First-principles data

At the r²SCAN level, AgSc₂CSn (No. 123) (on the lattice of MgSc2CSn) shows a bulk elastic modulus of 102 GPa. At the PET-OMat-S (machine-learned potential) level, ordered Mg₀.₈Zn₀.₂S₀.₈Se₀.₂ (No. 1) shows a bulk elastic modulus of 55 GPa. At the r²SCAN level, TiNiGe (P-6m2) (on the lattice of TiIrGe) shows a bulk elastic modulus of 106 GPa. According to SevenNet-l3i5 (machine-learned potential), Pd₆MnNb (No. 123) (at 10 GPa) has a bulk elastic modulus of 204 GPa. According to PET-OMat-S (machine-learned potential), TiCr₂NiO₆ (No. 146) has a bulk elastic modulus of 188 GPa. At the SevenNet-l3i5 (machine-learned potential) level, ordered BaZnGe₀.₅Sn₀.₅ (No. 187) shows a bulk elastic modulus of 36 GPa. At the r²SCAN level, HfPbCs₂Se₄ (No. 10) shows a bulk elastic modulus of 37 GPa. At the PET-OMat-S (machine-learned potential) level, PbCoLu (No. 194) shows a bulk elastic modulus of 85 GPa. At the PET-OMAD-S (machine-learned potential) level, CuAuBr₆ (No. 147) shows a bulk elastic modulus of 21 GPa. At the PET-OMAD-S (machine-learned potential) level, Bi₂LaLi₂K (No. 164) shows a bulk elastic modulus of 19 GPa. At the r²SCAN level, AgPd₃Sc₂ (No. 99) shows a bulk elastic modulus of 121 GPa. At the MACE-MPA-0 (machine-learned potential) level, TiNb₂O₆ (No. 15) shows a bulk elastic modulus of 156 GPa. According to GGA-PBEsol, Sn₇Gd₃ (No. 65) has a bulk elastic modulus of 64 GPa. According to PET-MAD-S 1.6+D3(BJ) (machine-learned potential), PdNa₂Cl₆ (No. 148) has a bulk elastic modulus of 20 GPa. According to GGA-PBEsol, delta-AuSn (No. 194) has a bulk elastic modulus of 90 GPa. At the PET-OMat-S (machine-learned potential) level, MnSc₂C₂ (No. 12) shows a bulk elastic modulus of 133 GPa. According to r²SCAN, GaCu₃Ca₂ (No. 166) has a bulk elastic modulus of 69 GPa. At the MACE-MPA-0 (machine-learned potential) level, Sc5Tl3 (P4/mmm) (remark: doubtful: it relaxed to a cell whose proportions differ from the given one's by over 8%) shows a bulk elastic modulus of 60 GPa. At the rVV10 level, Ta₂NiF₁₂ (No. 2) shows a bulk elastic modulus of 23 GPa. At the GGA-PBEsol level, Hf2ZnAl (P4/mmm) shows a bulk elastic modulus of 118 GPa. At the HSE level, Pt₃Pd₃Ta₂Mg₄ (No. 123) shows a bulk elastic modulus of 142 GPa. According to GGA-PBEsol, ZnCa₂O₃ (No. 164) has a bulk elastic modulus of 133 GPa. At the r²SCAN level, CuCaO₂ (No. 65) shows a bulk elastic modulus of 129 GPa. In the lab, CuCaO2 (P4/mmm) shows a bulk modulus of 96 GPa. According to SevenNet-l3i5 (machine-learned potential), ZrCo3 (Pm-3m) (on the lattice of ZrIr3) has a bulk elastic modulus of 65 GPa. According to SevenNet-l3i5 (machine-learned potential), CdNa₂SiSe₃Te (No. 8) (at 0.5 GPa) has a bulk elastic modulus of 24 GPa. According to EAM (force field), Pd₈Fe (No. 139) has a bulk elastic modulus of 198 GPa. According to GFN1-xTB (tight binding), ScB₆As₇ (No. 146) has a bulk elastic modulus of 148 GPa. According to SevenNet-0+D3(BJ) (machine-learned potential), InSb₃S₂Te₄ (No. 6) has a bulk elastic modulus of 32 GPa. According to GGA-PBEsol, CaLa2IrO6 (R-3) has a bulk elastic modulus of 123 GPa. According to MACE-MPA-0 (machine-learned potential), Pt₄Co (No. 139) has a bulk elastic modulus of 258 GPa. According to SevenNet-0 (machine-learned potential), Ni₂CrZn₅O₈ (No. 123) has a bulk elastic modulus of 164 GPa. At the PET-OMAD-S (machine-learned potential) level, YIr2Zn3 (P6/mmm) shows a bulk elastic modulus of 146 GPa.